Simulation summary

Q: What does DFT-r2SCAN give for rhombohedral Sr3WO6 (R-3c, No. 167) (temperature: 300)?
A: The lattice thermal conductivity along the most conductive direction at 300 K (BTE, r2SCAN) is 4.26 W/m·K, the κL (avg., isotopically pure, 300 K, r2SCAN-BTE) is 4.13 W/m·K, the r2SCAN BTE 4ph share of heat-carrying phonon scattering at T = 300 K is 6.6 %, the mean free path above which phonons carry half of the heat at 300 K (Boltzmann transport, r²SCAN) is 31.9 nm, the lattice thermal conductivity κa at 300 K from r2SCAN BTE calculations is 4.26 W/m·K and the lattice contribution to the thermal conductivity along b at 300 K (Boltzmann transport, r2SCAN meta-GGA) is 4.26 W/m·K.

Task: estimate the DFT-r2SCAN result for rhombohedral LaGa(BO3)2 (R-3, No. 148) (temperature: 300).
Answer: lattice thermal conductivity along the most conductive direction at 300 K (BTE, r2SCAN) 4.39 W/m·K, κL (avg., isotopically pure, 300 K, r2SCAN-BTE) 4.10 W/m·K, r2SCAN BTE 4ph share of heat-carrying phonon scattering at T = 300 K 9.7 %, mean free path above which phonons carry half of the heat at 300 K (Boltzmann transport, r²SCAN) 13.2 nm, lattice thermal conductivity κa at 300 K from r2SCAN BTE calculations 4.39 W/m·K and lattice contribution to the thermal conductivity along b at 300 K (Boltzmann transport, r2SCAN meta-GGA) 4.39 W/m·K

Task: estimate the DFT-r2SCAN result for rhombohedral Ca7Si2Bi2 (R-3m, No. 166) (temperature: 300).
Answer: lattice thermal conductivity along the most conductive direction at 300 K (BTE, r2SCAN) 1.89 W/m·K, κL (avg., isotopically pure, 300 K, r2SCAN-BTE) 1.70 W/m·K, r2SCAN BTE 4ph share of heat-carrying phonon scattering at T = 300 K 5.6 %, mean free path above which phonons carry half of the heat at 300 K (Boltzmann transport, r²SCAN) 31.5 nm, lattice thermal conductivity κa at 300 K from r2SCAN BTE calculations 1.89 W/m·K and lattice contribution to the thermal conductivity along b at 300 K (Boltzmann transport, r2SCAN meta-GGA) 1.89 W/m·K

Task: estimate the r²SCAN+rVV10 result for Mg4Se3S (R3m).
Answer: lattice thermal conductivity along the most conductive direction at 300 K (BTE, r2SCAN) 18.15 W/m·K and gain in phonon thermal conductivity at 300 K on removing isotope scattering (r2SCAN with a dispersion correction) 6.9 %

Task: estimate the DFT-r2SCAN result for half-Heusler HfCoSb (F-43m) (temperature: 300).
Answer: lattice thermal conductivity along the most conductive direction at 300 K (BTE, r2SCAN) 22.25 W/m·K, κL (avg., isotopically pure, 300 K, r2SCAN-BTE) 22.64 W/m·K, r2SCAN BTE 4ph share of heat-carrying phonon scattering at T = 300 K 3.3 %, mean free path above which phonons carry half of the heat at 300 K (Boltzmann transport, r²SCAN) 64.7 nm, lattice thermal conductivity κa at 300 K from r2SCAN BTE calculations 22.25 W/m·K and lattice contribution to the thermal conductivity along b at 300 K (Boltzmann transport, r2SCAN meta-GGA) 22.25 W/m·K
Experiment gives it a thermal conductivity of 17 W/(m K) (300 K).

Q: What does DFT-r2SCAN give for La3Bi2ThHO3 (Pmm2) (temperature: 300)?
A: The lattice thermal conductivity along the most conductive direction at 300 K (BTE, r2SCAN) is 6.10 W/m·K, the κL (avg., isotopically pure, 300 K, r2SCAN-BTE) is 4.75 W/m·K, the r2SCAN BTE 4ph share of heat-carrying phonon scattering at T = 300 K is 8.0 %, the mean free path above which phonons carry half of the heat at 300 K (Boltzmann transport, r²SCAN) is 25.5 nm, the lattice thermal conductivity κa at 300 K from r2SCAN BTE calculations is 6.10 W/m·K and the lattice contribution to the thermal conductivity along b at 300 K (Boltzmann transport, r2SCAN meta-GGA) is 5.95 W/m·K.

Q: What does DFT-r2SCAN give for stannite Cu2HgSiTe4 (I-42m) (temperature: 300)?
A: The lattice thermal conductivity along the most conductive direction at 300 K (BTE, r2SCAN) is 2.72 W/m·K, the κL (avg., isotopically pure, 300 K, r2SCAN-BTE) is 2.57 W/m·K, the r2SCAN BTE 4ph share of heat-carrying phonon scattering at T = 300 K is 19.9 %, the mean free path above which phonons carry half of the heat at 300 K (Boltzmann transport, r²SCAN) is 100.0 nm, the lattice thermal conductivity κa at 300 K from r2SCAN BTE calculations is 2.72 W/m·K and the lattice contribution to the thermal conductivity along b at 300 K (Boltzmann transport, r2SCAN meta-GGA) is 2.72 W/m·K.

Task: estimate the DFT-r2SCAN result for orthorhombic ScOF (Pca21, No. 29) (temperature: 300).
Answer: lattice thermal conductivity along the most conductive direction at 300 K (BTE, r2SCAN) 5.51 W/m·K, κL (avg., isotopically pure, 300 K, r2SCAN-BTE) 4.68 W/m·K, r2SCAN BTE 4ph share of heat-carrying phonon scattering at T = 300 K 13.9 %, mean free path above which phonons carry half of the heat at 300 K (Boltzmann transport, r²SCAN) 3.3 nm, lattice thermal conductivity κa at 300 K from r2SCAN BTE calculations 5.51 W/m·K and lattice contribution to the thermal conductivity along b at 300 K (Boltzmann transport, r2SCAN meta-GGA) 3.14 W/m·K

Task: estimate the DFT-r2SCAN result for β-RuP4 (P-1) (temperature: 300).
Answer: lattice thermal conductivity along the most conductive direction at 300 K (BTE, r2SCAN) 28.56 W/m·K, κL (avg., isotopically pure, 300 K, r2SCAN-BTE) 28.66 W/m·K, r2SCAN BTE 4ph share of heat-carrying phonon scattering at T = 300 K 1.7 %, mean free path above which phonons carry half of the heat at 300 K (Boltzmann transport, r²SCAN) 130.4 nm, lattice thermal conductivity κa at 300 K from r2SCAN BTE calculations 28.44 W/m·K and lattice contribution to the thermal conductivity along b at 300 K (Boltzmann transport, r2SCAN meta-GGA) 27.66 W/m·K

Task: estimate the DFT-r2SCAN result for Cu2HgSiTeS3 (Cm).
Answer: lattice thermal conductivity along the most conductive direction at 300 K (BTE, r2SCAN) 1.18 W/m·K

Task: estimate the DFT-r2SCAN result for Bi2MgO6 (P42/mnm) (temperature: 300, grain: 50).
Answer: lattice thermal conductivity along the most conductive direction at 300 K (BTE, r2SCAN) 13.62 W/m·K, κL (avg., isotopically pure, 300 K, r2SCAN-BTE) 13.55 W/m·K, r2SCAN BTE 4ph share of heat-carrying phonon scattering at T = 300 K 4.8 %, mean free path above which phonons carry half of the heat at 300 K (Boltzmann transport, r²SCAN) 76.2 nm, lattice thermal conductivity κa at 300 K from r2SCAN BTE calculations 13.46 W/m·K and lattice contribution to the thermal conductivity along b at 300 K (Boltzmann transport, r2SCAN meta-GGA) 13.46 W/m·K

Task: estimate the DFT-r2SCAN result for monoclinic K4SnSi7As12 (C2/c, No. 15) (temperature: 300).
Answer: lattice thermal conductivity along the most conductive direction at 300 K (BTE, r2SCAN) 1.17 W/m·K, κL (avg., isotopically pure, 300 K, r2SCAN-BTE) 0.93 W/m·K, r2SCAN BTE 4ph share of heat-carrying phonon scattering at T = 300 K 20.0 %, mean free path above which phonons carry half of the heat at 300 K (Boltzmann transport, r²SCAN) 11.6 nm, lattice thermal conductivity κa at 300 K from r2SCAN BTE calculations 1.17 W/m·K and lattice contribution to the thermal conductivity along b at 300 K (Boltzmann transport, r2SCAN meta-GGA) 1.15 W/m·K

Q: What does DFT-r2SCAN give for rhombohedral Tl6TeO12 (R-3, No. 148) (temperature: 300) (remark: without scattering by electrons)?
A: The lattice thermal conductivity along the most conductive direction at 300 K (BTE, r2SCAN) is 2.92 W/m·K, the κL (avg., isotopically pure, 300 K, r2SCAN-BTE) is 2.88 W/m·K, the lattice thermal conductivity κa at 300 K from r2SCAN BTE calculations is 2.92 W/m·K, the lattice contribution to the thermal conductivity along b at 300 K (Boltzmann transport, r2SCAN meta-GGA) is 2.92 W/m·K and the κph ∥ c (300 K, BTE, r2SCAN) is 2.80 W/m·K.

Task: estimate the DFT-r2SCAN result for rhombohedral YBO3 (R-3c, No. 167) (temperature: 300).
Answer: lattice thermal conductivity along the most conductive direction at 300 K (BTE, r2SCAN) 6.52 W/m·K, κL (avg., isotopically pure, 300 K, r2SCAN-BTE) 6.60 W/m·K, r2SCAN BTE 4ph share of heat-carrying phonon scattering at T = 300 K 7.7 %, mean free path above which phonons carry half of the heat at 300 K (Boltzmann transport, r²SCAN) 17.0 nm, lattice thermal conductivity κa at 300 K from r2SCAN BTE calculations 6.52 W/m·K and lattice contribution to the thermal conductivity along b at 300 K (Boltzmann transport, r2SCAN meta-GGA) 6.52 W/m·K

Q: What does DFT-r2SCAN give for orthorhombic GeAs (Pbam, No. 55) (temperature: 300)?
A: The lattice thermal conductivity along the most conductive direction at 300 K (BTE, r2SCAN) is 33.45 W/m·K, the κL (avg., isotopically pure, 300 K, r2SCAN-BTE) is 16.25 W/m·K, the r2SCAN BTE 4ph share of heat-carrying phonon scattering at T = 300 K is 7.6 %, the mean free path above which phonons carry half of the heat at 300 K (Boltzmann transport, r²SCAN) is 165.3 nm, the lattice thermal conductivity κa at 300 K from r2SCAN BTE calculations is 4.21 W/m·K and the lattice contribution to the thermal conductivity along b at 300 K (Boltzmann transport, r2SCAN meta-GGA) is 8.73 W/m·K.

Task: estimate the r²SCAN+rVV10 result for orthorhombic MgCd2Sb6 (F222, No. 22) (temperature: 300).
Answer: lattice thermal conductivity along the most conductive direction at 300 K (BTE, r2SCAN) 1.97 W/m·K, κL (avg., isotopically pure, 300 K, r2SCAN-BTE) 1.56 W/m·K, r2SCAN BTE 4ph share of heat-carrying phonon scattering at T = 300 K 13.2 %, mean free path above which phonons carry half of the heat at 300 K (Boltzmann transport, r²SCAN) 66.3 nm, lattice thermal conductivity κa at 300 K from r2SCAN BTE calculations 1.24 W/m·K and lattice contribution to the thermal conductivity along b at 300 K (Boltzmann transport, r2SCAN meta-GGA) 1.44 W/m·K